DFT-PBE run on Al₆GaBSb₈ (space group P4̄2m) finished: formation energy from the elements = -0.05 eV/atom
vdW-DF-C09 run on Ru₃NiSi₈ (space group Pm3̄m) (remark: without LO-TO splitting) finished: highest-frequency Γ mode without LO–TO splitting = 367 1/cm
DFT-PBE run on Ga₅InP₆ (space group Cm) finished: electron effective mass m* = 0.12 m_e
DFT-PBE run on Re₁₃CrB₆ (space group P3m1) finished: atomic volume = 12.0 Å3/atom
WC run on Pb3CdS2Te2 (space group P4/mmm) (remark: doubtful) finished: D(E) averaged from about 0.2 eV below to about 0.2 eV above E_F = 0.115 states/eV per atom
DFT-PBE run on C15b Ni₅Hf (remark: doubtful) finished: spin polarization ratio near the Fermi energy = -16.07 %, maximum spin magnetic moment on a single atom = 0.197 μ_B
GFN1-xTB (tight binding) run on TaSi₃C₄ (space group P3m1) finished: min. optical phonon freq. at Γ (imag. as negative) = 57.83 1/cm
PET-OMat-S (machine-learned potential) run on Al₃Cu₂Ir (space group Fmm2) (remark: without LO-TO splitting) finished: highest-frequency Γ mode without LO–TO splitting = 392 1/cm
DFT-r2SCAN run on rutile SnO2 (space group P42/mnm) finished: computed direct band gap = 1.669 eV [observed: band gap 3.5 eV (rutile)]
rev-vdW-DF2 run on Mo₃WS₈ (space group Pmm2), (010)-plane biaxial strain: +3%, cell clamped out of plane finished: computed direct band gap = 1.109 eV
revTPSS run on K2AuAlI6 (space group P4/mmm), at 6 GPa finished: computed band-gap energy = 0.00 eV
DFT-r2SCAN run on TaSi₂C₃ (space group P3m1) finished: D(E) averaged from about 0.4 eV below to about 0.4 eV above E_F = 0.179 states/eV per atom
PET-OMAD-S (machine-learned potential) run on Ge3N4 (space group P31c), -1.5% uniaxial strain along [1-100] finished: E_strain = 2.001 meV per atom, uniaxial tensile stress (negative in compression) = -3.349 GPa
EAM (force field) run on Al₆MoTi (space group C2/m) (remark: doubtful: it relaxed to a cell whose proportions differ from the given one's by over 8%) finished: min. optical phonon freq. at Γ (imag. as negative) = 76.03 1/cm
DFT-PBE run on 3R-molybdenum(IV) sulfide, +1% isotropic strain within the (0001) plane finished: computed band-gap energy = 0.73 eV
DFT-PBE run on c-boron nitride finished: computed direct band gap = 8.808 eV [observed: BN (hexagonal (layered), P63/mmc): smallest direct gap 6.42 eV (film, 300 K, photocurrent excitation spectroscopy)]
DFT-PBEsol run on zircon-type scandium(III) phosphate finished: static k value = 11.4
DFT-r2SCAN run on B2 LuAu (space group Pm-3m), +2% biaxial strain in the (001) plane finished: Fermi velocity averaged over the Fermi surface = 7.630 10⁵ m/s, ⟨σ_∥⟩ (tension positive) = 2.467 GPa
DFT-PBE run on orthorhombic NbSrO₃, under +1.2% shear between [010] and [100] finished: D(E) averaged from about 0.4 eV below to about 0.4 eV above E_F = 0.271 states/eV per atom, E_strain = 0.398 meV per atom, stress in shear = 0.797 GPa
PBE+U run on NiBa₃Ge₅O₁₄ (space group P321) finished: magnetic moment = 0.09 μ_B/atom
PET-OMat-S (machine-learned potential) run on Al₃Ni₉C (space group P4/mmm), -2.4% isotropic strain within the (001) plane finished: atomic volume = 10.8 Å3/atom
DFT-PBE run on Ni₆NbTa (space group Pmm2), +1.5% isotropic strain within the (100) plane finished: longest center-to-vertex distance in the Ta coordination polyhedron = 2.676 Å, ε_⊥ (normal to the (100) plane) = -1.145 %
PBE+U run on CoMnP2O8 (space group P21/m) finished: maximum spin magnetic moment on a single atom = 3.850 μ_B
DFT-PBE run on hexagonal GaInO₃ (space group P6₃/mmc), at 6 gigapascals finished: directionally averaged hole effective mass (harmonic mean) = 1.524 m_e